First-principles data

| Compound | Symmetry | System | Theory | Remark | Result | expt. |
|---|---|---|---|---|---|---|
| Ta2NbSbO10 | Cm, monoclinic | - | PBE0 | - | computed largest gap near E_F 4.407 eV; computed E_gap (HOMO-LUMO) 4.407 eV | - |
| 24R-silicon carbide | R3m, rhombohedral | - | hybrid DFT (HSE06) | - | computed largest gap near E_F 2.643 eV; computed E_gap (HOMO-LUMO) 2.643 eV | band gap = 2.73 eV (24-layer polytype, the lowest indirect exciton gap, at an unstated temperature) |
| In7GaP7Sb | Cm | neutral P interstitial, 32-atom cell | hybrid DFT (HSE06) | - | computed largest gap near E_F 0.254 eV; computed E_gap (HOMO-LUMO) 0.000 eV | - |
| Cd4Se3Te | P3m1, trigonal | iodine substitutional on selenium (ISe) (site 1 of 6), substituted fraction x = 1/18 | hybrid DFT (HSE06) | - | computed largest gap near E_F 0.469 eV; computed E_gap (HOMO-LUMO) 0.000 eV | - |
| PbP2O6 | P21/c, monoclinic | - | DD-r2SCANH | - | computed largest gap near E_F 7.523 eV; computed E_gap (HOMO-LUMO) 7.523 eV | - |
| K2Ca2SbBi | P4mm, tetragonal | tellurium substitutional on bismuth (TeBi), substituted fraction x = 1/4 | hybrid DFT (HSE06) | - | computed largest gap near E_F 1.654 eV; computed E_gap (HOMO-LUMO) 0.000 eV | - |
| Hf3TiSe8 | - | neutral selenium vacancy defect (VSe) (site 4 of 4) in a sheet, periodic cell with 36 atoms | WC | - | computed largest gap near E_F 0.785 eV; computed E_gap (HOMO-LUMO) 0.000 eV | - |
| β-boron oxide | Cmc21, orthorhombic | phosphorus substitutional on oxygen (PO) (3-fold site), substituted fraction x = 1/18 | hybrid DFT (HSE06) | - | computed largest gap near E_F 4.605 eV; computed E_gap (HOMO-LUMO) 2.788 eV; net magnetic moment of the simulation cell (spin only) 1 Bohr magnetons; largest single-site spin moment (m_max) 0.317 Bohr magnetons | undoped B2O3 (amorphous): optical gap = 7.2 eV |
| LiFeAl2O6 | C2/m, monoclinic | manganese substitutional on iron (MnFe), substituted fraction x = 1/5 | hybrid DFT (HSE06) | not the ground state | computed largest gap near E_F 1.789 eV; computed E_gap (HOMO-LUMO) 0.439 eV; net magnetic moment of the simulation cell (spin only) 14 Bohr magnetons; largest single-site spin moment (m_max) 2.860 Bohr magnetons | - |
| HfGeSiN4 | Cm | Sn substituting for Hf (6-fold site), 1 in 4 | DFT-PBEsol | - | computed largest gap near E_F 1.673 eV; computed E_gap (HOMO-LUMO) 1.673 eV | - |
| Sc2GaAlN4 | Cm, monoclinic | silicon substitutional on aluminum (SiAl), substituted fraction x = 1/4 | r2SCAN0 | - | computed largest gap near E_F 2.248 eV; net magnetic moment of the simulation cell (spin only) 1 Bohr magnetons; largest single-site spin moment (m_max) 0.085 Bohr magnetons | - |
| GeSi2 | P21/m, monoclinic | - | GFN1-xTB (tight binding) | - | computed largest gap near E_F 0.282 eV; computed E_gap (HOMO-LUMO) 0.282 eV | - |
| In4Se3S | - | sheet | DFT-PBEsol | - | computed largest gap near E_F 1.690 eV; computed E_gap (HOMO-LUMO) 1.690 eV | - |
| BaAgSF | P4/nmm, tetragonal | selenium substitutional on sulfur (SeS), substituted fraction x = 1/8 | hybrid DFT (HSE06) | - | computed largest gap near E_F 2.510 eV; computed E_gap (HOMO-LUMO) 2.510 eV | - |
| 1T-titanium disulfide | - | selenium substitutional on titanium (SeTi), substituted fraction x = 1/9 | HSE03 | - | computed largest gap near E_F 0.829 eV; computed E_gap (HOMO-LUMO) 0.829 eV | undoped TiS2 (C6, P-3m1): optical gap = 0.7 eV (298 K, Ti1+xS2, x near 0) |
| Sc2Bi3SbTe9 | Cm, monoclinic | zirconium substitutional on bismuth (ZrBi) (site 1 of 3), doped with 16.7% zirconium | SCAN | - | computed largest gap near E_F 0.567 eV; computed E_gap (HOMO-LUMO) 0.254 eV | - |
| Y4N2S2Se | C2/m, monoclinic | - | RS-DDH | - | computed largest gap near E_F 2.477 eV; computed E_gap (HOMO-LUMO) 2.477 eV | - |
| calcium orthovanadate | C2/m, monoclinic | hafnium substitutional on vanadium (Hf_V), substituted fraction x = 1/8 | RS-DDH | doubtful | computed largest gap near E_F 3.152 eV | undoped Ca3V2O8 (R3c): band gap = 3.55 eV (powder, UV-vis diffuse reflectance) |
| Al3B3P4As2 | Cm, monoclinic | indium substitutional on aluminum (InAl) (site 1 of 3), substituted fraction x = 1/6 | DD-RSH-CAM+SOC | - | computed largest gap near E_F 0.917 eV; computed E_gap (HOMO-LUMO) 0.917 eV | - |
| Mg2Cd3ZnS6 | P3m1, trigonal | silver substitutional on cadmium (AgCd) (site 1 of 3), substituted fraction x = 1/12 | hybrid DFT (HSE06) | - | computed largest gap near E_F 2.538 eV; computed E_gap (HOMO-LUMO) 0.000 eV | - |
| Ag5Hg4P8Cl5 | C2/m, monoclinic | neutral silver vacancy defect (VAg) (3-fold site), periodic cell with 44 atoms | DFT (LDA) | - | computed largest gap near E_F 1.303 eV; computed E_gap (HOMO-LUMO) 0.000 eV | - |
| yavapaiite-type BaZrP2O8 | - | - | HISS | - | computed largest gap near E_F 7.155 eV; computed E_gap (HOMO-LUMO) 7.155 eV | - |
| argutite (germanium dioxide) | - | phosphorus substitutional on germanium (PGe), substituted fraction x = 1/16 | r2SCAN+D3(BJ) | - | computed largest gap near E_F 2.338 eV; computed E_gap (HOMO-LUMO) 0.000 eV | undoped GeO2 (rutile, P42/mnm): band gap = 4.68 eV (10 K, optical absorption) |
| Cd2Hg2SSe3 | R3m, rhombohedral | - | PBE0 | - | computed largest gap near E_F 1.114 eV; computed E_gap (HOMO-LUMO) 1.114 eV | - |